Within PBE, NiCoGeSi (#4) is found to have a unit-cell edge length a of 4.562 Å, a b of 4.585 Å, a unit-cell edge length c of 4.581 Å, a density of 7.569 g/cm^3, an average nearest-neighbor distance ⟨dNN⟩ of 2.352 Å and a conventional unit cell angle β of 90.94 °.

Within HSEsol, Mo₃WS₅Se₃ (#6) is found to have a calculated largest eigenvalue gap in the neighborhood of the Fermi level of 1.201 eV and a calculated highest occupied to lowest unoccupied eigenvalue gap of 1.201 eV.

In the lab, bulk NbNaO3 (Pbcm) shows a band gap of 3.4 eV (photoconductivity). Within r2SCAN, the rhombohedral NbNaO₃(112̄0) surface (#161) (11.0 Å slab) is found to have a calculated bandgap energy of 3.05 eV.

In the lab, LaS (Fm-3m) shows a volume of 25.08 Å³/atom (diffraction). Within PBEsol, LaS (Immm) is found to have a volume of 24.4 Å³/atom.

In6Al2P6SbAs (Cm) was studied in PBEsol, where its average electron effective mass equals 0.07 m0.

A 2D slab of W₄S₅Se₃ (#8) (number of layers: 2) was studied in HSE06@PBE, where its calculated lowest direct band-gap energy E_dir equals 1.936 eV.

Measurements on TiCl4 (P21/c) find a volume of 29.62 Å³/atom (150 K, diffraction). Within PBE+D3(BJ), TiCl4 (P2/c) is found to have a volume of 24.8 Å³/atom.

A Ta_Zr center in Co₇Zr₄Ge₆ (#229) (sublattice concentration 1/8) was studied in PET-OMat-S (machine-learned potential), where its substitution energy E_sub equals 1.30 eV.

Within PBEsol+D3, the (010) surface of AlGaPAs (Pmc21) (6.8 Å film) is found to have a calculated lowest direct band-gap energy E_dir of 1.291 eV.

Within PBEsol, the BSbO₄(110) surface (#141) (8.9 Å slab) is found to have an ionization energy of 8.11 eV.

Within AM05, the (11-20) surface of Cd4S3Te (R-3m) (9.7 Å film) (remark: doubtful: it includes the strain energy of another functional's geometry) is found to have a specific surface energy of 0.59 J/m².

HgCdCs₂Br₆ (#225) was studied in PBEsol (remark: doubtful: the cell and its end members may not have kept one structure), where its ΔE_mix vs. Pm3̄m CsCdBr₃ and Pm3̄m CsHgBr₃ equals 5.030 meV atom⁻¹.

NiCoFe (#12) was studied in LDA, where its volume equals 10.0 Å³/atom.

Within PET-OMat-S (machine-learned potential), a neutral V_Ge center in argutite (GeO₂) (biaxially strained by -2% in the (001) plane, supercell of 24 atoms, germanium-rich) is found to have a ΔEf of 10.99 eV.

the CoFe₂(100) surface (#69) (7.0 Å slab) was studied in PBEsol, where its E_vac − EF equals 4.04 eV.

Within r2SCAN, a 2D slab of InTe is found to have a CBM depth below vacuum of 3.77 eV.

CdSb (Pbca) was studied in WC, where its calculated highest occupied to lowest unoccupied eigenvalue gap equals 0.000 eV.

Experiment gives TiO2 (phase not stated) an electron affinity of 3.9 eV. The (010) surface of TiO2 (Pnma) (7.5 Å film) was studied in PBE+U, where its CBM depth below vacuum equals 4.09 eV.

The (001) surface of IrCo (C2/m) (17.3 Å film) was studied in PBEsol, where its mean density of states in a window of roughly ±0.2 eV centred on EF equals 1.451 states/eV per atom, its spin polarisation near the Fermi level equals -15.22 % and its maximum spin magnetic moment on a single atom equals 1.511 μ_B.

the HfSrCO(112̄0) surface (#160) (6.9 Å slab) was studied in PBE, where its average nearest-neighbor distance ⟨dNN⟩ equals 2.198 Å, its slab thickness between the outermost nuclei equals 5.813 Å and its closest atom–atom distance equals 2.070 Å.

In experiments on bulk ZrO2 (monoclinic, P21/c), the smallest direct gap is 5.3 eV (electron energy loss spectroscopy). The (001) surface of rutile-type ZrO2 (P42/mnm) (6.5 Å film) was studied in HSE06@PBE, where its calculated lowest direct band-gap energy E_dir equals 5.995 eV.

1T-VTe₂ (#164) was studied in PBE, where its mean density of states in a window of roughly ±0.2 eV centred on EF equals 0.666 states/eV per atom, its average Fermi velocity equals 3.242 10⁵ m/s, its spin polarisation near the Fermi level equals 5.85 % and its maximum spin magnetic moment on a single atom equals 0.746 μ_B.

Within PBEsol, a neutral Ta_Hf center in HfTa₂ZrN₂ (#99) (24 atoms per supercell) is found to have a mean outward displacement of first-shell atoms from the defect site of -0.043 Å and a max. displacement of host atoms of 0.043 Å.

Within PBE, a 2D slab of Sn₄SeS₃ (#6) (number of layers: 2) is found to have an average electron effective mass of 0.18 m0.